DFT results

Q: What does SCAN give for TiTaVSi6 [P2] (-2% biaxial strain in the (001) plane)?
A: The volume is 13.2 Å³/atom.

Task: estimate the PBEsol result for Li4TaCo3O8 [R-3m].
Answer: volume 9.0 Å³/atom

Task: estimate the PBE result for Ge3Si5C5Sn3 [R3m, no. 160] (+3% equibiaxial strain in (0001)).
Answer: out-of-plane strain normal to (0001) -0.988 %

Task: estimate the PBEsol result for In4Ga2P3As3 [Cm, no. 8] (-1% [001] uniaxial strain).
Answer: calculated minimum direct band gap 0.225 eV

Task: estimate the GW (G0W0 from PBE) result for C5Si [P3m1, no. 156] (+1.5% (0001) biaxial strain, out-of-plane dimension fixed).
Answer: calculated band-gap energy 2.40 eV

Task: estimate the PBE result for CaSnPbCl6 [P312, no. 149] (remark: doubtful).
Answer: direction-averaged hole mass mh (harmonic mean) 0.880 m_e

Q: What does PBE give for YRh3C [Pm-3m] (-1.5% uniaxial strain along [111])?
A: The calculated band-gap energy is 0.00 eV.

Task: estimate the PBE result for CoAgNi2 [P6/mmm] (on the lattice of CoAgCu2).
Answer: magnetization M 0.74 Bohr magnetons per atom

Q: What does SevenNet-0 (machine-learned potential) give for Sn2ZnTe3 [P-3m1, no. 164]?
A: The minimum optical phonon frequency ω_min at the Γ point (imaginary modes negative) is -39.15 cm⁻¹.

Task: estimate the PBEsol result for Sr2RuNbO6 [I4/m] (+1.5% biaxial strain in the (001) plane, other dimensions held).
Answer: calculated band-gap energy 0.00 eV

Task: estimate the LDA result for anti-CdI2-type silver oxide.
Answer: mean density of states in a window of roughly ±0.2 eV centred on EF 0.607 states/eV per atom and mean Fermi velocity ⟨vF⟩ 4.068 10⁵ m/s

Task: estimate the LDA (VWN) result for ZrTi3Si3Ge [Pm, no. 6] (-1.2% equibiaxial strain in (001)).
Answer: mean density of states in a window of roughly ±0.2 eV centred on EF 0.320 states/eV per atom

Q: What does MACE-MPA-0 (machine-learned potential) give for ScPb2NbO6 [Pmm2, no. 25] (-1.6% [010] uniaxial strain)?
A: The elastic strain energy is 1.663 meV atom⁻¹ and the uniaxial stress σ (positive in tension) is -2.228 GPa.

Task: estimate the PBEsol result for lithium tetrachloroaluminate [P-42c, no. 112].
Answer: volume 26.5 Å³/atom
As measured, LiAlCl4 (P21/c) has a volume of 24.63 Å³/atom (diffraction).

Q: What does PBE give for lanthanum yttrium oxide [P3m1, no. 156]?
A: The calculated minimum direct band gap is 4.463 eV.

Q: What does PBE give for HfNb3Si4 [Pmm2]?
A: The density is 7.216 g cm⁻³, the mean NN distance is 2.628 Å, the lattice parameter a is 3.593 Å, the b is 7.667 Å, the unit cell dimension c is 4.758 Å and the mean bond length between the Nb site and its 12 nearest neighbours is 2.888 Å.